Simulation summary

We ran r2SCAN-L on D022 VNi₃ in #139 (-0.8% uniaxial strain along [001]) and found that its theoretical band gap is 0.00 eV.
We ran DD-r2SCANH on NaRb₂TlF₆ in #148 (-1.5% biaxial strain in the (0001) plane) and found that its theoretical band gap is 9.01 eV.
When Ca₃SnPb₂Se₆ in #12 is calculated with HSE06, the theoretical band gap is 0.63 eV.
We ran HSE06 on LiSr₂AgO₄ in #123 (-3% uniaxial strain along [001]) and found that its theoretical band gap is 2.36 eV.
As measured, SiP (Cmc21) at ambient pressure has a band gap of 1.71 eV. We ran GW (G0W0 from HSE06) on silicon phosphide in #166 (at 3 GPa) and found that its theoretical band gap is 0.60 eV.
We ran r2SCAN+D3(BJ) on BaCdF₄ in #63 and found that its theoretical band gap is 4.50 eV.
We ran r2SCAN on manganese disilicide in #123 and found that its theoretical band gap is 0.00 eV.
We ran PBEsol+SOC on Ag₂RuBr₆ in #148 and found that its theoretical band gap is 0.00 eV.